perovskite LuGaO3 (#62) by HSE06 -> calculated band gap 5.74 eV
beryllium tetraboride (BeB4) (#62) by r²SCAN -> density 2.10 g/cm³, energy above competing phases 190 meV/atom, cohesive energy 5.60 eV/atom, states at Fermi level 0.03 per eV per atom [lab value: BeB4 (tetragonal): density 2.57 g/cm³ (300 K, pycnometric)]
Cd3BeS4 (#121) by HSE06 -> calculated least direct gap 2.70 eV, calculated band gap with spin-orbit coupling 2.67 eV, density 4.46 g/cm³, energy above competing phases 38 meV/atom
BeB2O4 (#148) by r²SCAN -> calculated least direct gap 8.28 eV
SrZn2Sb2 (#62), temperature: 300, bands: hse06, carriers: holes, doping: 19 by phonons at Γ and the response to a field (r2SCAN+rVV10) -> static permittivity, as AMSET was given it 25.6, polar phonon's effective energy 16 meV
MgTi3N4 (#221), wavelength: 633, thickness: 10 by PBEsol -> least plasma energy over polarisations 5.69 eV, ratio of the second-greatest to the greatest of the three principal plasma energies 1, width of the clear window above the lowest plasmon 0.00 eV, reflectance at 633 nm 17 %, plasmonic quality −ε1/ε2 at 633 nm 0.00, lightness L* 57
MnCo6Ni (Fm-3m) by r²SCAN -> calculated band gap 0.00 eV
Ti7NbN8(10-11) slab (#194) by r²SCAN -> surface energy 2.67 J/m2
yttrium tungstate (Y2W3O12) (#2), compare: structure by RPBE -> band gap in RPBE 3.96 eV
B4C (Cm) by r²SCAN -> bulk modulus 246 GPa [lab value: B4C (R-3m): bulk modulus 241 GPa (polycrystal, 295 K, ultrasonic pulse-echo overlap)]
InGaN2 (#122) by HSE06 -> calculated least direct gap 1.53 eV, calculated band gap with spin-orbit coupling 1.53 eV [lab value: In0.5Ga0.5N (alloy, wurtzite, P63mc): band gap 1.75 eV (film, 295 K, optical absorption)]
Sn2SbAs3 (Immm), (103) surface by LDA -> surface energy 0.48 J/m2